At the DFT (r2SCAN) level, trigonal ordered Al0.5Ga0.5N in P-3m1, No. 164 shows an electron band mass of 0.36 m_0.

According to DFT (r2SCAN), MgCd2ZnTe4 in R3m (R3m order with 10% unlike pairs) has a relative energy vs. the R3m ordering with 40% heteroatomic pairs of 0.719 meV atom⁻¹.

At the DFT (PBEsol) level, LuSiO in R-3m (+1.12% shear strain between [11-20] and [1-100]) shows a m_h* (harmonic average over directions) of 0.543 m_0, an energy relative to the unstrained structure of 0.413 meV atom⁻¹ and a shearing stress of 0.743 GPa.

According to DFT (PBEsol), magnesium metasilicate post-perovskite in Cmcm, No. 63 ((001) biaxial strain, ε = -2%) has a reflectance R at λ = 589 nm of 8.968 %, a refractive index at 589 nm of 1.855, an extinction coefficient k at 589 nm of 0.000, a refractive index at 193 nm of 2.099 and an extinction coefficient k at 193 nm of 0.109. When unstrained MgSiO3 (enstatite) is measured, the refractive index is 1.66 (at 589 nm, single listed value).

At the PET-MAD-S 1.6 (machine-learned potential) level, tetragonal PbPd5As in P4/mmm, No. 123 (remark: without LO-TO splitting) shows a maximum zone-center phonon frequency (no LO-TO splitting) of 218 cm⁻¹.

At the HSE06+D3 level, W2HfS5Te in Cm shows a computed bandgap energy of 0.78 eV.

At the SCC-DFTB+LJ (tight binding) level, triclinic C18H12N4 in P-1, No. 2 (at 1.5 GPa) (remark: doubtful) shows an electron band mass of 3.33 m_0.

According to hybrid DFT (HSE06), tetragonal Zn2PdLiTi8 in I4/mmm, No. 139 has a computed bandgap energy of 0.00 eV.

According to PET-MAD-S 1.6 (machine-learned potential), orthorhombic InBi3S6 in Cmc21, No. 36 has an enthalpy of formation of -0.49 eV atom⁻¹.

At the Stillinger-Weber (force field) level, wurtzite HgTe in P63mc (on the lattice of CdTe) shows a C44 of 13.00 GPa, a VRH Poisson's ratio of 0.343, a v_L (polycrystal) of 2.745 km/s, a polycrystalline shear wave velocity of 1.341 km/s and a θ_D^el of 138.4 K. Experiment gives unstrained HgTe (F-43m) a Poisson's ratio of 0.344 (isotropic average of measured elastic constants) and a longitudinal speed of sound of 2.76 km/s (298 K). Experiment gives unstrained HgTe (sphalerite, F-43m) a Debye temperature of 142 K (0 K).

According to DFT (r2SCAN), tetragonal Pt4TaMg2Si3 in P-4m2, No. 115 has a cell volume per atom of 16.9 Å3/atom.

According to DFT (PBEsol), monoclinic Fe4Mo3NbTi4 in P2/m, No. 10 (at 16 GPa) has an average DOS within approximately ±0.4 eV of the Fermi level of 1.026 states/eV per atom.

At the rVV10 level, C12H4N2O2 in P-1 shows an enthalpy of formation of 0.03 eV atom⁻¹.

At the DFT (r2SCAN) level, ilmenite-type zinc metagermanate in R-3, No. 148 (shear strain of +2.25% between the [0001] and [1-100] directions) shows a computed E_g^dir of 3.270 eV.

At the r²SCAN+rVV10 level, Cu3Ni2AgIn2 in R3m (remark: doubtful: it includes the strain energy of another functional's geometry) shows an enthalpy of formation of 0.07 eV atom⁻¹.

At the rev-vdW-DF2 level, hexagonal GePBr in P63mc, No. 186 (at 1 GPa) shows a cell volume per atom of 22.3 Å3/atom.

According to hybrid DFT (HSE06), Ga2B4As3Sb3 in P3m1 has a cell volume per atom of 18.7 Å3/atom.

At the DFT-LDA level, tetragonal Pd7Ta in I4/mmm, No. 139 ((110) biaxial strain, ε = +3%) shows a computed bandgap energy of 0.00 eV.

At the hybrid DFT (HSE06) level, monoclinic HgAg2GeSSe3 in Cm, No. 8 shows a computed bandgap energy of 0.73 eV.

According to PET-OMat-S (machine-learned potential), InAl2B2As5 in R3m has a cell volume per atom of 20.7 Å3/atom.

According to hybrid DFT (HSE06), rock-salt yttrium mononitride in Fm-3m, No. 225 (remark: without LO-TO splitting) has a maximum zone-center phonon frequency (no LO-TO splitting) of 214 cm⁻¹.

According to hybrid DFT (HSE06), monoclinic Pt5Ti3 in P2/m, No. 10 has an average DOS within approximately ±0.4 eV of the Fermi level of 0.485 states/eV per atom and a largest atomic spin magnetic moment of 0.684 Bohr magnetons.

At the Stillinger-Weber (force field) level, rhombohedral ordered Hg0.2Zn0.8S0.4Te0.6 in R3m, No. 160 (remark: without LO-TO splitting) shows a maximum zone-center phonon frequency (no LO-TO splitting) of 412 cm⁻¹.

According to MS0, Pt3Ni3GeSi2 in I-4m2 (at 2 GPa) has an average DOS within approximately ±0.2 eV of the Fermi level of 0.313 states/eV per atom.

According to HSEsol, Ti2MnPt2CuAl2 in P-4m2 has an average DOS within approximately ±0.2 eV of the Fermi level of 0.112 states/eV per atom.

At the hybrid DFT (HSE06) level, Y2GaAlN4 in C2/m (-0.5% uniaxial strain along [010]) shows a largest N–ligand distance in the first coordination shell of 2.361 Å and an average transverse strain of 0.193 %.

According to DFT (PBEsol), monoclinic ZrAl2BaO6 in P21/c, No. 14 (at 10 GPa) (remark: doubtful: two programs disagree under PBEsol) has an electron band mass of 0.80 m_0.

At the PBE0 level, orthorhombic In5As3S3 in Pmm2, No. 25 ((010) biaxial strain, ε = +1.2%) shows a computed bandgap energy of 1.62 eV.

At the SCAN+rVV10 level, monoclinic AlYPAs in Cm, No. 8 (fixed SbAlPAs cell) shows a computed bandgap energy of 0.51 eV.

According to DFT (PBEsol), trigonal ordered Zn0.875Mg0.125Se0.875Te0.125 in P3m1, No. 156 has a cell volume per atom of 23.5 Å3/atom.

According to DFT (r2SCAN), monoclinic NaO2I in C2/c, No. 15 has an absorption edge at α = 10 μm⁻¹ of 2.706 eV, a reflectance R at λ = 589 nm of 18.64 %, a refractive index at 589 nm of 2.494, an extinction coefficient k at 589 nm of 0.231, a refractive index at 193 nm of 1.861 and an extinction coefficient k at 193 nm of 0.819.

According to DFT (r2SCAN), Sn3SeTe2 in C2/c has an enthalpy of formation of -0.29 eV atom⁻¹.